formula  space group  system  functional  remark  result  experiment
half-Heusler TaFeSb  -  -  GGA-PBEsol  -  bulk modulus B_0 193 GPa  -
Ge2SbInTe5  P3m1, trigonal  -  rVV10  -  DOS within ~0.4 eV of E_F 0.282 states/eV per atom  -
ErHgSn  F-43m  -  SevenNet-0 (machine-learned potential)  -  speed of sound (longitudinal, polycrystalline) 2.618 km/s; transverse wave speed c_T in a polycrystalline solid 0.688 km/s; Debye temperature derived from elastic moduli 77.77 K  -
TiGeSi  P2, monoclinic  at 4 GPa  GGA-PBE  -  unit cell dimension a 4.877 angstrom; cell length b 8.363 angstrom; c lattice constant 4.962 angstrom; theoretical density 5.597 g/cm^3; average nearest-neighbour interatomic distance 2.573 angstrom; shortest Si–neighbor distance in the first coordination shell 2.566 angstrom  -
In2SeS  P63mc  at 1 GPa  PBE+D3(BJ)  -  volumetric change -3.212 %  -
K2MgH4  I4/mmm, tetragonal  +3.6% biaxial strain in the (001) plane  GGA-PBEsol  -  volume 16.1 Å³/atom  unstrained K2MgH4 (I4/mmm): volume 15.82 Å³/atom (diffraction)
In4TeSe2S  Fmm2, orthorhombic  -3% biaxial strain in the (001) plane, other dimensions held  GGA-PBE  -  strain energy per atom 11.26 meV/atom; mean biaxial stress (tension positive) -2.164 GPa  -
Ga5P2As2Sb  Cm  -1.5% biaxial strain in the (001) plane  GGA-PBEsol  -  maximum first-shell bond length around arsenic 2.450 angstrom; strain along the (001) plane normal 1.099 %  -
Heusler Co2MnGa  -  -  LDA  -  volume 10.9 Å³/atom  -
Mg4Hg3O7  R-3m, rhombohedral  -  r²SCAN  doubtful: it includes the strain energy of another functional's geometry  formation energy -1.71 eV atom⁻¹  -
Sn3ZnO4  Pmm2, orthorhombic  Pmm2 order with 45% unlike pairs  B3LYP  doubtful: it includes the strain energy of another functional's geometry  E_rel (reference: Pmm2 ordering, 35% unlike pairs) 0.026 meV/atom  -
cubic K2PtBr6  Fm-3m  -  GLLB-SC  -  calculated E_g^dir 2.075 eV  -
delafossite CuCrO2  -  -  GGA-PBEsol  not the ground state; without LO-TO splitting  highest phonon wavenumber at q = 0 (without LO–TO splitting) 681 cm⁻¹  highest zone-centre phonon 703 cm⁻¹ (3-layer polytype, powder, Raman)
In2GaAlO6  R3, rhombohedral  -  MACE-MPA-0 (machine-learned potential)  -  lowest Γ-point phonon frequency excluding acoustic modes (imaginary reported as negative) 134.2 cm⁻¹  -
Ru2GeSi  P21, monoclinic  +0.5% biaxial strain in the (001) plane  GGA-PBE  doubtful: the gap is so narrow that the bands may be crossed or inverted  calculated E_g^dir 0.280 eV  unstrained RuSi0.5Ge0.5 (alloy, P213): band gap 0.2 eV (electrical transport)
3C-SiC  -  -  WC  -  hole conductivity effective mass (directional harmonic mean) 0.501 m_0  hole mass 0.45 m_e (3C)